As measured, CoFe (Pm-3m) has a saturation moment per atom of 2.42 μB (magnetization). At the DFT (LDA) level, B2 CoFe shows a total magnetic moment per atom of 2.22 μB per atom.

At the optB88-vdW level, VPBr (space group No. 156) shows a total magnetic moment per atom of 0.33 μB per atom.

At the DFT-PBE level, a (001) film of Ru2Al3 (about 7 Å thick, with Ni for the outermost Al) shows a total magnetic moment per atom of 0.40 μB per atom.

At the DFT-PBEsol level, the MnFe2Co(110) surface (space group No. 99) (3.9 Å film) shows a total magnetic moment per atom of 2.66 μB per atom.

According to DFT-PBEsol, a thin film exposing the (101) face of PtPd (about 14 Å thick ({111} on the underlying cubic axes), with Co for the outermost Pt) has a total magnetic moment per atom of 0.56 μB per atom.

According to LDA (VWN), 2H-vanadium disulfide (space group No. 194) has a total magnetic moment per atom of 0.00 μB per atom.

At the DFT-PBE level, the bcc iron(001) surface (space group No. 229) (7.1 Å film) shows a total magnetic moment per atom of 2.68 μB per atom.

According to DFT-PBEsol, dysprosium aluminate (DyAlO3) (space group No. 167) has a total magnetic moment per atom of 1.00 μB per atom.